(110) B2 KCl surface [Pm-3m, No. 221], 13.6 Å film; HSE06@PBE; calculated smallest valence-to-conduction band gap at the same k-point: 5.463 eV [expt.: bulk KCl (Fm-3m): band gap = 8.7 eV]
(10-10) 2H delafossite GaCuO2 surface, 12.7 Å film; r2SCAN+D3(BJ)-ATM; specific surface energy: 1.1 J/m^2
Si2C [C2221, No. 20]; DFT-r2SCAN (remark: doubtful); mixing enthalpy (reference states: Si and C, both in space group P43212): -64.69 meV per atom
(010) Cd2SSe surface [Pmc21, No. 26], 21.9 Å film; DFT-PBEsol; conduction band minimum below the vacuum level: 4.8 eV
Ru-Co-Al compound RuCoAl2 [P4/mmm, No. 123], (110)-oriented surface, 8.2 Å film; LDA (VWN) (remark: doubtful: it includes the strain energy of another functional's geometry); specific surface energy: 2.6 J/m^2
cobalt nickel silicide CoNi3Si8 [Cmmm, No. 65], neutral interstitial Si, 24-atom cell; DFT-PBEsol; largest atomic shift in the host crystal: 0.262 Å
SnSiGeC3 [Cm, No. 8]; DFT-PBEsol; bulk modulus K: 175 GPa
(11-20) Sn2GeSi surface [R3m, No. 160], 6.5 Å film, hydrogen-capped; DFT-PBE; conduction band minimum below the vacuum level: 3.6 eV
Ca-Cu compound CaCu5 [P6/mmm, No. 191], neutral antisite Cu on the Ca sublattice, 36-atom cell, Cu-rich; DFT-PBE (remark: doubtful: it includes the strain energy of another functional's geometry); ΔEf: 0.7 eV
GaAlN2 [Pmn21], (100) surface, 4.8 Å film; HSE06@PBE; IP: 6.3 eV
Co [Fm-3m, No. 225]; DFT-PBEsol; net spin moment: 1.6 μB/atom [expt.: saturation moment per atom = 1.7 μB (fcc, approximate value)]
(11-20) Si2GeSn surface [R3m, No. 160], 4.1 Å film, hydrogen-capped; revPBE; calculated band gap: 2.1 eV